Calculated properties

Formula & Symmetry & Case & observed & Theory & Remark & Result \\
\hline
Tl$_{4}$Au$_{6}$S$_{5}$ & P31m & - & - & PW91 & - & electron effective mass 0.32 m₀ \\
ordered Ge$_{0.5}$Sn$_{0.5}$Te$_{2}$ & - & free-standing 2D crystal & - & HSE06+D3(BJ) & doubtful: this k-mesh is coarse for a metal & vacuum work function 5.21 eV \\
Zr₂As₂ClBr & - & 2D form & - & DFT-PBEsol & without LO-TO splitting & highest phonon wavenumber at q = 0 (without LO–TO splitting) 275 1/cm \\
Sc2InGaO6 & P-3m1 & - & - & DFT-HSE06 & - & calculated E$_{g}$^dir 3.503 eV \\
NbTiCN & R3m & - & - & DFT-PBEsol & - & theoretical density 6.775 g/cm³; mean NN distance 2.146 Å; a-axis length 3.060 Å; cell length c 15.12 Å; Nb-site bond length averaged over the 6 nearest neighbours 2.198 Å \\
Al$_{4}$N$_{3}$F$_{3}$ & C2 & +2% equibiaxial strain in (001) & - & DFT-r2SCAN & - & volume per atom 9.9 Å³ per atom \\
HfGeTe$_{4}$ & Cmc2$_{1}$ & - & a = 3.979, b = 15.953, c = 10.973 Å (290 K, diffraction, on the paper's own axes), density = 7.35 g/cm³ (orthorhombic, 113 K, X-ray density) & rev-vdW-DF2 & - & a-axis length 3.996 Å; cell parameter along the b axis 15.99 Å; cell length c 11.02 Å; theoretical density 7.185 g/cm³; mean NN distance 2.758 Å \\
CaSnS3 & R3m & - & - & PET-OMat-S (machine-learned potential) & without LO-TO splitting & highest phonon wavenumber at q = 0 (without LO–TO splitting) 294 1/cm \\
Pd & - & - & bulk modulus = 180.8 GPa (300 K) & DFT-PBE & - & bulk elastic modulus 168 GPa \\
Al5InTe3Se3 & - & sheet, +2% biaxial strain in its plane & - & DFT-PBEsol & - & directionally averaged hole effective mass (harmonic mean) 2.002 m₀; strain energy 6.253 meV per atom; average in-plane stress (tensile positive) 1.451 N/m \\
La$_{5}$YO$_{9}$ & R3 & - & - & HSE06@PBE & - & calculated E$_{g}$^dir 5.779 eV \\
ordered Sn$_{0.125}$Si$_{0.875}$C & Pm & - & - & PET-OMAD-S (machine-learned potential) & - & volume per atom 11.0 Å³ per atom \\